Zn4O(AsO4)2 (P21/c): theory against experiment

### Volume
| source | value | notes |
|---|---|---|
| DFT (r2SCAN) | 11.94 Å³/atom | calculated |
| r2SCANh | 11.86 Å³/atom | calculated |
| r2SCAN+rVV10 | 11.77 Å³/atom | calculated |
| experiment | 11.88 Å³/atom | diffraction |